Calculated properties

* Cs$_2$BaTa$_2$O$_7$ in I4/mmm: DFT-HSE06 calculated band gap 3.6 eV
* BaPdIn$_6$ in P4/mmm: DFT-r2SCAN calculated band gap 0.0 eV
* MgHgS2 in P3m1: DFT-HSE06 calculated band gap 1.8 eV
* Cs$_2$HgI in Cmcm: r2SCAN+rVV10 calculated band gap 0.0 eV
* Cs$_2$PbHgO$_4$ in C2: DFT-HSE06 calculated band gap 2.6 eV
* C$_{10}$H$_{14}$MnN$_4$O$_8$ in P$\bar{1}$: DFT-HSE06 calculated band gap 2.6 eV
* Hg2CdZnS4 in I-42m: GW (G₀W₀@r2SCAN) calculated band gap 1.4 eV
* CaSnO$_3$ (calcium metastannate) in C2/c: DFT-HSE06 calculated band gap 4.0 eV; vs measured: CaSnO3 (Pnma): band gap 4.4 eV (powder, diffuse reflectance)
* CdTi(SO$_4$)$_3$ in R3c: DFT-HSE06 calculated band gap 4.0 eV
* Sr(H$_2$PO$_4$)$_2$ in P1: DFT-HSE06 calculated band gap 7.6 eV
* CsRb$_3$Zn$_2$F$_9$ in P$\bar{3}$m1: DFT-HSE06 calculated band gap 0.0 eV
* Y$_4$RuIn in F$\bar{4}$3m: DFT-r2SCAN calculated band gap 0.0 eV
* BaBe$_2$CdH$_8$ in P$\bar{3}$m1: DFT-HSE06 calculated band gap 4.6 eV
* Lu15ScO24 in C2: DFT-HSE06 calculated band gap 5.4 eV
* CaEuAuBi in F$\bar{4}$3m: DFT-HSE06 calculated band gap 0.1 eV
* pyrochlore Sm$_2$Tc$_2$O$_7$: DFT-HSE06 (remark: 4f levels left out) calculated band gap 2.8 eV
* LiAcOS in P4/nmm: DFT-HSE06 calculated band gap 4.2 eV
* Sr$_2$VCl$_6$ in P2$_1$/c: r2SCAN+U+rVV10 calculated band gap 3.3 eV
* Cs$_2$ScGaS$_4$ in Fddd: DFT-HSE06 calculated band gap 3.9 eV
* Y$_2$NiAs$_2$ in P6$_3$/mmc: DFT-HSE06 calculated band gap 0.0 eV
* ordered Sr$_{0.5}$Ca$_{0.5}$F$_2$ in R$\bar{3}$m: DFT-HSE06 calculated band gap 9.0 eV
* AgIrBr$_2$F$_4$ in P$\bar{1}$: DFT-HSE06 calculated band gap 0.0 eV
* CsVP2O7 in P21/c: DFT-HSE06 calculated band gap 3.0 eV
* Ge$_3$Te$_2$Se in Pmmn: DFT-HSE06 calculated band gap 0.5 eV
* Cs$_3$CaSn$_2$F$_9$ in P$\bar{3}$m1: DFT-r2SCAN calculated band gap 3.4 eV
* Li$_2$UHf$_2$Se$_6$ in C2/m: DFT-HSE06 calculated band gap 0.0 eV
* BaSrSiO$_4$ in P2$_1$2$_1$2$_1$: DFT-r2SCAN calculated band gap 5.7 eV
* PtS$_2$ (platinum disulphide) in Pnma: DFT-HSE06 calculated band gap 1.1 eV; vs measured: PtS2 (P-3m1): band gap 0.95 eV
* C$_{12}$H$_{22}$ClNO$_4$ in P2$_1$: DFT-HSE06 calculated band gap 6.3 eV
* Na2CdTiF8 in Cmmm: DFT-HSE06 calculated band gap 5.5 eV
* TiTeSe in P3m1: DFT-HSE06 calculated band gap 0.0 eV
* ordered Mg$_{0.6}$Zn$_{0.4}$ in P4$_2$/mnm: DFT-r2SCAN calculated band gap 0.0 eV